orthorhombic NaClO4: theory against experiment

Density: calculated: GGA-PBEsol 2.476 g/cm³; PBE0 2.44 g/cm³; r2SCAN0 2.61 g/cm³; GGA-PBE 2.34 g/cm³; r2SCAN+rVV10 2.66 g/cm³; r²SCAN 2.57 g/cm³; HSE 2.44 g/cm³; vdW-DF-cx 2.43 g/cm³; optB86b-vdW 2.53 g/cm³ | experiment: 2.5 g/cm³ (orthorhombic, single crystal); 2.52 g/cm³ (orthorhombic)
Volume: calculated: RPBE+D3 14.35 Å³/atom; SevenNet-0 (machine-learned potential) 14.2 Å³/atom; r2SCAN0 12.99 Å³/atom; MACE-MPA-0 (machine-learned potential) 14.59 Å³/atom; PBE0 13.87 Å³/atom; r²SCAN 13.19 Å³/atom; SCAN 12.7 Å³/atom; PET-OMat-S (machine-learned potential) 14.27 Å³/atom; GGA-PBEsol 13.48 Å³/atom; r2SCAN+rVV10 12.74 Å³/atom; optB86b-vdW 13.37 Å³/atom; vdW-DF-cx 13.93 Å³/atom; GGA-PBE 14.26 Å³/atom; HSE 13.88 Å³/atom | experiment: 13.58 Å³/atom (diffraction)
Static dielectric constant: calculated: r²SCAN 4.87; GGA-PBE 5.776 | experiment: 5.4 (298 K, at 60 MHz); 5.76 (298 K, at 1 kHz); 5.43 (291 K, at 63 MHz, powder value converted to compact solid, high-frequency powder measurement)